TaAsO4 in P21/c by r2SCAN => formation energy -2.3 eV per atom
AlTe in P2/m by r2SCAN+rVV10 => formation energy -0.4 eV per atom
Ti3ON3 in Pm-3m by r2SCAN+rVV10 => formation energy -1.7 eV per atom
Pt17Ge9 in Amm2 by r2SCAN => formation energy -0.4 eV per atom
Sc2SbTe in P63/mmc by r2SCAN+rVV10 => formation energy -1.3 eV per atom
PdPbGe in P213 by r2SCAN => formation energy -0.1 eV per atom
NiMn2TiO6 in R3 by r2SCAN+U => formation energy -2.2 eV per atom
MgNiSiO4 in Imma by r2SCAN+U => formation energy -2.6 eV per atom
KThAsSe in R3m by r2SCAN => formation energy -1.6 eV per atom
Ag3NbSe4 in P-42m, treated as non-magnetic by r2SCAN => formation energy -0.5 eV per atom
Nb2Fe3Si in P63/mmc by r2SCAN => formation energy -0.3 eV per atom
CsPd2AlGe in I4/mmm by r2SCAN+rVV10 => formation energy -0.5 eV per atom
GeAs (germanium arsenide) in C2/m by r2SCAN => formation energy -0.1 eV per atom
Ni3Si in Pm-3m by r2SCAN => formation energy -0.4 eV per atom [measured: formation enthalpy = -149 kJ/mol (298 K)]
Sc8HTe12 in C2, treated as non-magnetic by r2SCAN+rVV10 => formation energy -1.3 eV per atom
InSbO4 (indium antimonate) in P2/c by r2SCAN => formation energy -1.7 eV per atom
shandite-type Co3Sn2S2 by r2SCAN => formation energy -0.3 eV per atom
Mg4CrN4Se in I-4 by r2SCAN+rVV10 => formation energy -0.9 eV per atom
TiTaB3 in Cmcm by PBEsol => formation energy -1.0 eV per atom
PdRuF6 in R-3 by r2SCAN => formation energy -1.8 eV per atom
BeP2 in I41/amd by r2SCAN+rVV10 => formation energy -0.3 eV per atom
LiAlSn2S4 in P21 by HSE06+D3 => formation energy -0.9 eV per atom
Sr2Mg2As2Se in R-3m by r2SCAN => formation energy -1.5 eV per atom
Ca15Sc(BO3)(SeO3)15 in P1 by r2SCANh => formation energy -2.1 eV per atom
Ni5CuP4 in I-4m2 by r2SCAN => formation energy -0.4 eV per atom
Ag2HgGeTe3Se in Cm by r2SCAN+rVV10 => formation energy -0.1 eV per atom
MgNi2O3(O2) in Cmcm by r2SCAN => formation energy -1.2 eV per atom
Ge2Ta9S6 in P-62m by r2SCAN => formation energy -0.8 eV per atom
YbPtZnGa in Pnma by r2SCAN => formation energy -0.8 eV per atom
MgNiO2 in I4/mmm by HSE06 => formation energy -2.2 eV per atom
Bi2S3 (bismuth(III) sulfide) in P-3c1 by rev-vdW-DF2 => formation energy -0.4 eV per atom [measured: Bi2S3 (Pnma): formation enthalpy = -143.1 kJ/mol (298 K, tabulated standard enthalpy of formation)]
Bi2Hf24Zr11Ge11O96 in Imm2 by r2SCAN => formation energy -3.2 eV per atom